L12 Pt3Ag (+1.6% (001) biaxial strain) was studied in EAM (force field), where its mean atomic volume equals 15.2 Å³ per atom. Experiment gives unstrained Pt3Ag (Pm-3m) a volume of 14.83 Å³/atom (diffraction).

Within DFT-LDA, CaYCd2 (space group Fm-3m) is found to have a mean atomic volume of 24.5 Å³ per atom.